Calculated properties

crystal	space group	case	measured	theory	theoretical bandgap energy [eV]
Ga2AlN3	P3m1	(11-20) surface, 4.7 Å film	Ga2AlN3 (alloy, P63mc): band gap = 4.09 eV (film, photoluminescence peak)	HSE06@PBE	2.57
gallium(II) sulfide	P6$_3$mc, hexagonal	two-dimensional (2D) nanosheet, 2 layers	GaS (2H hexagonal, P63/mmc): band gap = 2.7 eV (few layers, 5 layers, spectroscopic imaging ellipsometry)	HSE06@PBE	2.84
(10$\bar{1}$0) zinc germanium nitride surface	R$\bar{3}$m, rhombohedral	5.2 Å film	bulk ZnGeN2 (Pna21): band gap = 3.4 eV (photoluminescence)	DFT (PBEsol)	0.00
tungsten disilicide	-	(101)-oriented film, about 9 Å thick	-	DFT (PBEsol)	0.00
Cs$_2$YAgF$_6$	Fm$\bar{3}$m, cubic	-	-	r2SCAN+D3(BJ)	3.89
chalcopyrite AgGaSe2	I-42d	(110) surface, 4.2 Å film	bulk AgGaSe2 (I-42d): band gap = 1.83 eV	HSE06@PBE	3.17
(100) beta-beryllia surface	-	11.5 Å film	bulk BeO (wurtzite, P63mc): band gap = 10.59 eV	r2SCAN meta-GGA	6.49
(110) NbNO surface	I4$_1$md, tetragonal	5.6 Å film	NbNO (P21/c): band gap = 2.1 eV (film)	HSE06@PBE	3.33
Sb2SSeTe	R3m, rhombohedral	-	-	HSE06@PBE	0.66
Rb$_2$BiSbAl$_2$O$_7$	P3m1, trigonal	-	-	r2SCAN meta-GGA	3.66
chalcopyrite copper gallium selenide	-	-	band gap = 1.67 eV (chalcopyrite, direct)	rSCAN	0.31
(110) TiGeSi surface	F222, orthorhombic	4.2 Å film	-	r2SCAN meta-GGA	0.00